First-principles data

At the MACE-MPA-0 (machine-learned potential) level, tetragonal Ge2MoSi2W (P4/mmm) shows a wavenumber of the lowest-lying optical phonon at the Brillouin zone centre (negative if imaginary) of 106.8 cm^-1.
At the PBEsol level, fluorite-type magnesium dihydride shows an average volume per atom of 9 Å3/atom. As measured, MgH2 (P42/mnm) has a volume of 10.27 Å³/atom (diffraction).
At the PBEsol level, hexagonal AlCu (P63/mmc) shows a N(E) within ~0.2 eV of E_F of 0.245 states/eV per atom and a Fermi-surface average of v_F of 8.744 10⁵ m/s.
According to PBE, cubic perovskite BZO (remark: doubtful) has a static ε_r of 65. As measured, it has a static permittivity of 43 (ceramic, at 1 MHz).
At the PBE level, trigonal CdS4Zn3 (P3m1) shows an average volume per atom of 22 Å3/atom.
At the PBEsol level, a sheet of PtTe2 shows an E_vac − E_CBM of 4.1 eV.
According to r2SCAN, rhombohedral Al3In2N7Sc2 (R3m) (ε_biax = -3% in the (0001) plane) has an electron band mass of 0.55 mₑ.
According to PBE, rhombohedral Na2NbO6Ta (R3) (+0.75% strain applied along the [0001] axis) has a strain energy per atom of 0.357 meV per atom and an applied uniaxial stress (σ > 0 for tension) of 1.235 GPa.
At the PBE level, tetragonal CaO3Os (I4/mcm) (+2.25% strain applied along the [110] axis) shows a N(E) within ~0.2 eV of E_F of 0.519 states/eV per atom, a strain energy per atom of 3.020 meV per atom and an applied uniaxial stress (σ > 0 for tension) of 3.877 GPa.
At the PBE level, rhombohedral Al2LaO6Sc (R32) shows an electron band mass of 2.13 mₑ.
At the non-SCC DFTB (tight binding) level, alpha-cristobalite silicon dioxide (P41212) (+3.6% (001) biaxial strain, out-of-plane dimension fixed) shows a strain energy per atom of 7.907 meV per atom and an average in-plane normal stress (+ tensile, − compressive) of 2.479 GPa.
According to LDA, rhombohedral AsGaInSb (R3m) has a formation energy of -0.1 eV atom⁻¹.
According to CHGNet 0.3.0+D3(BJ) (machine-learned potential), BiTaTe4 (Pmn21) (+1.6% biaxial strain in the (001) plane, other dimensions held) has a strain energy per atom of 2.447 meV per atom and an average in-plane normal stress (+ tensile, − compressive) of 0.743 GPa.
At the r2SCAN level, tetragonal HfO9Sr3Ti2 (P4/mmm) shows an electron band mass of 0.68 mₑ.
At the B3LYP level, monoclinic Hg2STe (Cm) (in the Cd2TeS lattice) shows a computed E_g of 0.6 eV.
At the LDA level, monoclinic manganese diiodide (C2/m) shows an average volume per atom of 31 Å3/atom.
At the GW (G₀W₀@PBE) level, YLuO3 (P3m1) (on the lattice of LaLuO3) (remark: doubtful) shows a computed E_g of 5.0 eV.
According to PBEsol, monoclinic GeIrNi3Si3 (Pm) (ε_biax = +1.5% in the (001) plane) has a cell parameter a of 5.304 Å, a cell parameter along the b axis of 3.441 Å, a c of 5.717 Å, a calculated density of 8.358 g/cm3, a mean nearest-neighbor separation of 2.327 Å and a min. Ge–1NN distance of 2.322 Å.
According to PBE, rhombohedral AgAu4La2Sn (R-3m) (remark: without LO-TO splitting) has a highest phonon wavenumber at q = 0 (without LO–TO splitting) of 133 cm^-1.
At the PBE+U level, rhombohedral Co2MnNi3O8 (R-3m) shows a net magnetic moment μ of 0.1 μB/atom.
According to PBEsol, tetragonal La2MgO4 (I4/mmm) (+0.75% shear deformation between [110] and [001]) (remark: doubtful) has a hole conductivity effective mass (directional harmonic mean) of 1.754 mₑ.
According to MACE-MPA-0 (machine-learned potential), monoclinic B4Li8MgO12Sr (P2/m) has a formation energy of -2.5 eV atom⁻¹.
According to r2SCAN, tetragonal N5NbTi4 (I4/m) (ε_biax = +3% in the (001) plane) has a cell parameter a of 6.964 Å, a c of 4.222 Å, a calculated density of 5.749 g/cm3, a mean nearest-neighbor separation of 2.111 Å, a min. Ti–1NN distance of 2.111 Å and a longest Ti–X distance (X = first-shell neighbor) of 2.257 Å.
According to PBEsol, orthorhombic CdZn9 (Amm2) (+1.5% (001) biaxial strain, out-of-plane dimension fixed) has an average in-plane normal stress (+ tensile, − compressive) of 2.658 GPa.
At the PBE+U level, rhombohedral O6Pb3PdV (R-3c) shows a net magnetic moment μ of 0.2 μB/atom.
At the r2SCAN level, NiAs-type titanium monoarsenide (ε_biax = +1.6% in the (0001) plane) shows a strain along the (0001) plane normal of -1.460 %.
At the PBEsol level, trigonal Co5Pd (P-3m1) (-2.4% [1-100] uniaxial strain, lateral dimensions fixed) shows a N(E) within ~0.4 eV of E_F of 0.954 states/eV per atom, a degree of spin polarisation around E_F of -47.71 %, a maximum local spin moment of 1.783 μB, a strain energy per atom of 8.467 meV per atom and an applied uniaxial stress (σ > 0 for tension) of -10.45 GPa.
At the r2SCAN level, InGa4P4Sb (R3m) shows an average volume per atom of 23 Å3/atom.
According to LDA, MgZnAl4O8 (F-43m) has an electron band mass of 0.36 mₑ.
According to PBE, SnSiGe2 (P-4m2) has a stiffness matrix element C44 of 47.15 GPa.
According to vdW-DF, PbSn4S5 (I4/mmm) (remark: doubtful: the gap is so narrow that the bands may be inverted) has a hole conductivity effective mass (directional harmonic mean) of 0.110 mₑ.
At the PET-OMat-S (machine-learned potential) level, trigonal NiP2W (P-3m1) shows a wavenumber of the lowest-lying optical phonon at the Brillouin zone centre (negative if imaginary) of 136.6 cm^-1.